We ran MACE-MPA-0 (machine-learned potential) on CdGa4As4Se in R3m and found that its atomic volume is 25 Å³/atom.
When Au2In3Sn in R3m is calculated with PBEsol, the atomic volume is 24 Å³/atom.
We ran r2SCAN on Li4Cl3F in Pm-3m and found that its atomic volume is 15 Å³/atom.
When Ta4NbC5 in C2/m is calculated with PBE, the atomic volume is 11 Å³/atom.
We ran LDA on wolframite-type ScTaO4 and found that its atomic volume is 11 Å³/atom.
Experiment gives InAs (F-43m) a volume of 27.79 Å³/atom (diffraction). We ran PBEsol on rock-salt InAs in Fm-3m and found that its atomic volume is 23 Å³/atom.
In the lab, TaS2 (Fmm2) shows a volume of 35.06 Å³/atom (diffraction). We ran PBE+rVV10L on 3R-TaS2 and found that its atomic volume is 20 Å³/atom.
When tetragonal Pb2ZrTiO6 in I4mm is calculated with rSCAN, the atomic volume is 13 Å³/atom.
We ran MACE-MPA-0 (machine-learned potential) on orthorhombic W3GeSi5 in Fmm2 and found that its atomic volume is 14 Å³/atom.
When Al2GaAs3 in Imm2 is calculated with MACE-MPA-0 (machine-learned potential), the atomic volume is 23 Å³/atom.
When AgCuS (Cmcm) is measured, the volume is 18.00 Å³/atom (diffraction). When AgCuS in Cmcm is calculated with r2SCAN, the atomic volume is 18 Å³/atom.
When zinc-blende HfC in F-43m is calculated with PET-OMAD-S+D3(BJ) (machine-learned potential), the atomic volume is 15 Å³/atom.
We ran PET-OMAD-S (machine-learned potential) on tetragonal SnP and found that its atomic volume is 22 Å³/atom.
We ran RPBE on monoclinic SnPbSi2Ge4 in Cm and found that its atomic volume is 28 Å³/atom.
We ran MACE-MPA-0 (machine-learned potential) on orthorhombic TaWN2 in Pmm2 and found that its atomic volume is 10 Å³/atom.
In the lab, RbCl (Fm-3m) shows a volume of 35.63 Å³/atom (diffraction). When rock-salt RbCl in Fm-3m is calculated with LDA, the atomic volume is 32 Å³/atom.